Calculated properties

formula; symmetry; system; method; remark; result; experiment
Co₅Ni; P2/m; -0.75% biaxial strain parallel to (001); PBEsol; doubtful; energy relative to the unstrained cell 2.068 meV/atom; -
ZrPtSe₄; P2/m; -; rev-vdW-DF2; -; "shear modulus (Hill average) 19.70 GPa; Young's modulus (Hill average) 49.81 GPa; Poisson's ratio (Hill average) 0.264"; -
ice XI (H₂O); -; -; HSE06@PBE; -; theoretical smallest direct gap 7.684 eV; H2O (ice, P63/mmc): optical gap 7.4 eV (ultraviolet absorption edge)
Si4C3Ge; Amm2; +2.4% uniaxial strain along [010], other dimensions held; LAK; -; density of states within about 0.2 eV of the Fermi level 0.093 states/eV per atom; -
ScVCd; I4mm; -; AM05; -; theoretical band gap 0.0 eV; -
hcp Fe; -; -; PBE; -; lowest optical phonon at the zone centre (negative if imaginary) 238.3 cm⁻¹; -
ScZn₂S₃F; P6̄m2; -; PET-MAD-S 1.6 (machine-learned potential); -; "shear modulus (Hill average) 13.12 GPa; Young's modulus (Hill average) 37.85 GPa; elastic constant C11 160.7 GPa; elastic constant C12 121.5 GPa; elastic constant C13 58.30 GPa; elastic constant C33 190.8 GPa"; -
VZr; Pm3̄m; +1.2% axial strain in the [001] direction; PBEsol; -; net magnetic moment 0.0 μB per atom; -
Sr₂YInSe₅; Cmc2₁; cell parameters taken from Ba₂YInSe₅; PBEsol; -; theoretical smallest direct gap 1.153 eV; -
B1 GeC; -; -; r2SCAN; without LO-TO splitting; highest zone-center phonon frequency 158 cm⁻¹; -
Zn2SSe; P3m1; -0.75% uniaxial strain along [11-20]; Stillinger-Weber (force field); -; volume 21 Å³ per atom; -
CsKSn2Br6; P4/mmm; -; SevenNet-l3i5 (machine-learned potential); -; "shear modulus (Hill average) 7.48 GPa; Young's modulus (Hill average) 19.88 GPa; elastic constant C11 42.49 GPa; elastic constant C12 8.02 GPa; elastic constant C13 7.81 GPa; elastic constant C33 42.31 GPa"; -
BaSb₂; P6/mmm; -; PET-MAD-S 1.6 (machine-learned potential); -; "elastic constant C44 9.72 GPa; Poisson's ratio (Hill average) 0.349; longitudinal speed of sound in a polycrystal 2.978 km/s; transverse speed of sound in a polycrystal 1.435 km/s; elastic Debye temperature 144.5 K"; -
AuCu3-type ScIn₃; -; -1.2% axial strain in the [111] direction; PET-OMat-S (machine-learned potential); -; volume 23 Å³ per atom; unstrained ScIn3 (Pm-3m): volume 22.18 Å³/atom (diffraction)
ordered ReS₀.₅Se₁.₅; P3̄m1; -; PBE+D3(BJ); -; volume 18 Å³ per atom; -
Al₃As₂P; P3m1; -; PET-MAD-S 1.6 (machine-learned potential); -; formation energy -0.6 eV per atom; -